Simulation summary

compound	space group	system	functional	mean atomic volume [Å3/atom]	lab value
HfNi4Hg	F-43m	-	r2SCAN+rVV10	13.0	-
LiRuPb2O6	I4/m	-	r²SCAN	12.0	-
Sn3SiO	Cmcm	-	GGA-PBEsol	20.0	-
tetragonal FeCoSn4	I422	-	optB86b-vdW	18.3	-
tetragonal CuGaBr4	I-4	-	GGA-PBEsol	29.1	-
monoclinic C18H8N4O2	C2/m	pressure: 0.5 GPa	HSE06+D3	9.6	C18H8N4O2 (C2/m) at ambient pressure: volume = 10.04 Å³/atom (296 K, diffraction)
monoclinic Co4PdNi	Cm	-	EAM (force field)	11.9	-
Pt2Mo-type VNi2	Immm	+1.2% biaxial strain in the (001) plane	HSE	11.2	unstrained VNi2 (Immm): volume = 11.57 Å³/atom (diffraction)
Ge2Te3	P-31m	-	r2SCAN+rVV10	29.5	-
HfMoN2	P-6m2	at 4 GPa	PET-OMat-S (machine-learned potential)	11.0	-
orthorhombic Ag3NbSe2Te2	Fmm2	-	PET-OMat-S (machine-learned potential)	27.2	-
ilmenite CdTiO3	R-3	at 6 GPa	PET-OMAD-S (machine-learned potential)	11.3	CdTiO3 (R-3) at ambient pressure: volume = 11.85 Å³/atom (diffraction)
trigonal Ti3SeTe5	P3m1	-	rev-vdW-DF2	25.7	-
triclinic ordered SnS1.5Se0.5	P1	-	r2SCAN+D3(BJ)	24.1	-
cubic Ta6PdPt	Pm-3	-	EAM (force field)	18.2	-
monoclinic NbTe2	C2/m	-	rev-vdW-DF2	26.4	volume = 26.20 Å³/atom (diffraction)
L12 Ni3Fe	Pm-3m	(111) in-plane biaxial strain of +1.5%	rMS-RPBEl	11.1	unstrained Ni3Fe (Pm-3m): volume = 11.14 Å³/atom (diffraction)
rhombohedral CsCoS2	R3m	-	rVV10	21.4	-
monoclinic ordered Hf0.25Ti0.75Se2	C2/m	pressure: 0.5 GPa	GGA-PBEsol	21.4	-
rhombohedral HgZn4Se2Te3	R3m	-	Stillinger-Weber (force field)	26.9	-
Y2CrTeO8	Cmmm	-	GGA-PBEsol	12.6	-
Ge2SSe	Pmn21	+0.8% biaxial strain in the (010) plane	r2SCAN+rVV10	22.6	-
orthorhombic TiNbMo5	Fmm2	uniaxial [010] strain of -1%	GGA-PBEsol	15.6	-
cubic Mn7Pb	Fm-3m	-	r²SCAN	17.2	-